According to DFT-PBEsol, Al2Ga3N5 (R3m) has an electron effective mass of 0.21 m_0. According to DFT-PBE, the barium titanium tin oxide Ba3Ti2SnO9 (Cmm2) has an electron effective mass of 1.13 m_0. When InP (P63mc) is measured, the electron mass is 0.078 m_e (nanostructure, along c, magneto-photoluminescence up to 29 T). According to mBJ, wurtzite InP (-1% biaxial strain in the (11-20) plane) has an electron effective mass of 0.13 m_0. According to DFT (r2SCAN), H2Mg2O5Si (Imm2) (+2% biaxial strain in the (001) plane) has an electron effective mass of 0.47 m_0. At the GLLB-SC level, Ge3PbSe4 (Pm) shows an electron effective mass of 0.47 m_0. According to DFT-PBEsol, the hafnium zirconium oxide Hf3ZrO8 (P1) has an electron effective mass of 1.33 m_0. As measured, N4Si3 (amorphous) has an electron mass of 0.5 m_e (film, approximate value). At the PBEsol+D3(BJ) level, beta-N4Si3 (-3% uniaxial strain along [1-100]) shows an electron effective mass of 0.49 m_0. According to DFT-PBEsol, the gallium aluminum nitride GaAl3N4 (P-4m2) (-1.2% biaxial strain in the (110) plane) has an electron effective mass of 0.37 m_0. According to DFT (LDA), Ba3ZrTi2O9 (P4/mmm) (+3% biaxial strain in the (100) plane) has an electron effective mass of 0.62 m_0. At the DFT-PBE level, the calcium tin fluoride CaSnF6 (R-3) (on the lattice of CdSnF6) shows an electron effective mass of 0.79 m_0. According to revPBE, the thallium telluride Tl2Te5 (I4/m) (remark: doubtful: the gap is so narrow that the bands may be inverted) has an electron effective mass of 0.26 m_0. According to DFT-PBEsol, the magnesium niobium oxide MgNb2O6 (P42/mnm) (remark: doubtful: the k-points may have missed a band edge, or a crossing of bands) has an electron effective mass of 1.63 m_0. At the rev-vdW-DF2 level, SSeSn2 (Pmn21) (+1% uniaxial strain along [001]) shows an electron effective mass of 0.19 m_0. At the DFT-PBE level, an ultrathin sheet of molybdenum oxide MoO3 shows an electron effective mass of 0.66 m_0. Experiment gives SrTiO3 (phase not stated) an electron mass of 4.9 m_e (5.3e+20 carriers per cm³, 4.2 K, density-of-states, all ellipsoids, n-type hydrogen-reduced, magnetic susceptibility). According to DFT-PBEsol, SrTiO3 (P63/mmc) (+3.6% biaxial strain in the (0001) plane, other dimensions held) has an electron effective mass of 0.66 m_0. At the DFT (r2SCAN) level, the cadmium zinc sulfide CdZnS2 (Ima2) (-1.5% biaxial strain in the (100) plane) shows an electron effective mass of 0.18 m_0. At the DFT-PBE level, Ge2HfO8Zr (I-4) (+1% biaxial strain in the (100) plane) (remark: doubtful) shows an electron effective mass of 0.79 m_0. At the DFT (LDA) level, the gallium indium nitride Ga5InN6 (R3) shows an electron effective mass of 0.15 m_0. At the DFT-PBEsol level, Zn2SSe (P3m1) shows an electron effective mass of 0.13 m_0. Experimentally, unstrained CSi (zincblende, F-43m) has an electron mass of 0.31 m_e. At the PBE+D3 level, beta-CSi (-1.5% biaxial strain in the (111) plane) shows an electron effective mass of 0.29 m_0. At the PW91 level, GeCSe4 (Cc) shows an electron effective mass of 1.25 m_0. According to rev-vdW-DF2, Ge3N4 (I-43d) has an electron effective mass of 0.20 m_0. According to DFT-PBE, the lithium vanadium niobium oxide Li2VNbO6 (R3) (remark: doubtful) has an electron effective mass of 2.46 m_0. According to DFT-PBE, the scandium indium nitride Sc4InN5 (I4/mmm) (+1.5% biaxial strain in the (001) plane, other dimensions held) (remark: doubtful: the gap is so narrow that the bands may be inverted) has an electron effective mass of 0.26 m_0.